Task: estimate the r²SCAN result for MgZn₂O₃ (P3m1, No. 156).
Answer: volume per atom 12 Å³/atom

Q: What does optB88-vdW give for body-centered cubic Sr (+0.75% biaxial strain in the (111) plane)?
A: The volume per atom is 52 Å³/atom.
Measurements on unstrained Sr (Fm-3m) find a volume of 56.32 Å³/atom (diffraction).

Task: estimate the rev-vdW-DF2 result for ε-TeI₄ (-2.4% biaxial strain in the (001) plane).
Answer: volume per atom 40 Å³/atom

Task: estimate the GGA-PBEsol result for NbMoN2 (R-3m).
Answer: volume per atom 10 Å³/atom

Q: What does rev-vdW-DF2 give for TiSnTe₄ (Cmc2₁, No. 36)?
A: The volume per atom is 30 Å³/atom.

Q: What does PET-OMat-S (machine-learned potential) give for Tl₃GaAlSb₅ (Imm2, No. 44)?
A: The volume per atom is 35 Å³/atom.

Task: estimate the r²SCAN result for ordered Sr₂Mg₀.₅Zn₀.₅Sb₂ (Cm, No. 8) (+0.75% biaxial strain in the (001) plane).
Answer: volume per atom 34 Å³/atom

Q: What does r²SCAN give for Sr₆Ga₂O (Fm3̄m, No. 225)?
A: The volume per atom is 32 Å³/atom.

Task: estimate the r²SCAN result for BaNbP₂ (R3̄m, No. 166).
Answer: volume per atom 23 Å³/atom

Q: What does GFN1-xTB (tight binding) give for ordered In₀.₅Ga₀.₅P (P3m1, No. 156)?
A: The volume per atom is 24 Å³/atom.

Q: What does r²SCAN give for Sr₂CoGe (R3m, No. 160) (+1% uniaxial strain along [0001])?
A: The volume per atom is 31 Å³/atom.

Q: What does r²SCAN give for Nb₃Pd (Pm3̄n, No. 223)?
A: The volume per atom is 17 Å³/atom.

Task: estimate the EAM (force field) result for FePd₄Ni₄ (C2/m, No. 12) (-1% biaxial strain in the (100) plane).
Answer: volume per atom 13 Å³/atom

Task: estimate the GGA-PBEsol result for In₄AlN₄As (R3m, No. 160) (-2.4% uniaxial strain along [0001]).
Answer: volume per atom 16 Å³/atom

Q: What does GGA-PBEsol give for Ti3GaC (Pm-3m) (-1.5% biaxial strain in the (001) plane)?
A: The volume per atom is 14 Å³/atom.

Q: What does HSE give for PrAgAl₃ (I4mm, No. 107)?
A: The volume per atom is 21 Å³/atom.

Q: What does GGA-PBEsol give for ordered Sc₀.₁₂₅Al₀.₇₅Ga₀.₁₂₅N (P3m1, No. 156) (+3.6% uniaxial strain along [0001])?
A: The volume per atom is 11 Å³/atom.

Task: estimate the rSCAN result for GaGe (F4̄3m, No. 216).
Answer: volume per atom 23 Å³/atom

Q: What does LAK give for U₂Zr (P6/mmm, No. 191)?
A: The volume per atom is 22 Å³/atom.

Task: estimate the CHGNet 0.3.0 (machine-learned potential) result for Sc3CoPt2 (P4/mmm) (-0.75% biaxial strain in the (001) plane).
Answer: volume per atom 17 Å³/atom

Task: estimate the PET-MAD-S 1.6 (machine-learned potential) result for Hf₄Co₂Cu (R3̄m, No. 166).
Answer: volume per atom 17 Å³/atom

Task: estimate the r²SCAN result for La₂PdAs₂ (P6₃/mmc, No. 194) (+2% biaxial strain in the (0001) plane).
Answer: volume per atom 26 Å³/atom

Q: What does rev-vdW-DF2 give for Nb₂Sn₃S₆Se₄ (P3m1, No. 156)?
A: The volume per atom is 23 Å³/atom.

Q: What does Stillinger-Weber (force field) give for hexagonal diamond Si (P63/mmc) (-3.6% biaxial strain in the (11-20) plane)?
A: The volume per atom is 19 Å³/atom.
As measured, unstrained Si (Fd-3m) has a volume of 20.02 Å³/atom (300 K, diffraction).

Task: estimate the r²SCAN result for WCoGe (Pnma, No. 62).
Answer: volume per atom 13 Å³/atom

Q: What does BLYP give for Ba₂CdO₃ (Pnma, No. 62)?
A: The volume per atom is 19 Å³/atom.

Task: estimate the SevenNet-0 (machine-learned potential) result for OsSn₂ (Fmmm, No. 69).
Answer: volume per atom 20 Å³/atom

Task: estimate the GFN1-xTB (tight binding) result for NbS₂ (R3̄m, No. 166).
Answer: volume per atom 16 Å³/atom

Q: What does r²SCAN give for Zr2RuGe2 (P4/mbm) (-0.5% uniaxial strain along [110])?
A: The volume per atom is 17 Å³/atom.

Q: What does PET-OMat-S (machine-learned potential) give for ZrNb (Pmm2, No. 25)?
A: The volume per atom is 20 Å³/atom.

Task: estimate the GGA-PBEsol result for MgZr6Al (Cmmm) (P4/mmm order).
Answer: volume per atom 21 Å³/atom

Q: What does EAM (force field) give for Fe₂Co₂Ni (R3m, No. 160)?
A: The volume per atom is 11 Å³/atom.